Computed values

Calculations on zinc-blende aluminum nitride with PET-MAD-S 1.6 (machine-learned potential) yield a bulk modulus of 192 GPa. In the lab, AlN (P63mc) shows a bulk modulus of 201 GPa (ceramic, hot pressed, 1% porosity).
With r²SCAN, we obtain for orthorhombic AlTa (Cmmm) a bulk modulus of 168 GPa.
Calculations on cubic gallium nitride with GFN1-xTB (tight binding) yield a bulk modulus of 97 GPa. As measured, GaN (P63mc) has a bulk modulus of 210 GPa (isotropic average of measured elastic constants).
With LDA, we obtain for VN (Fm-3m) a bulk modulus of 368 GPa. When VN (B1, Fm-3m) is measured, the bulk modulus is 268 GPa (film on MgO substrate).
With PBE+D3(BJ), we obtain for trigonal PtW₃S₂Se₆ (P3m1) a bulk modulus of 53 GPa.
Calculations on rhombohedral bismuth antimonide (R3m) with PBEsol yield a bulk modulus of 43 GPa.
Calculations on SrNbAsO6 (P312) with PBE yield a bulk modulus of 98 GPa.
Calculations on rhombohedral Ce₂SbBi (R3̄m) with PET-OMat-S (machine-learned potential) yield a bulk modulus of 56 GPa.
Calculations on tetragonal SnSi₇ (I4̄2m) with LDA yield a bulk modulus of 85 GPa.
Calculations on TiMoN (C2) with PET-OMat-S (machine-learned potential) yield a bulk modulus of 196 GPa.
Calculations on Na (Im-3m) with AM05 yield a bulk modulus of 10 GPa. When it is measured, the bulk modulus is 6.4 GPa (298 K).
Calculations on CsCl-type MgPd (Pm-3m) with SCAN yield a bulk modulus of 114 GPa.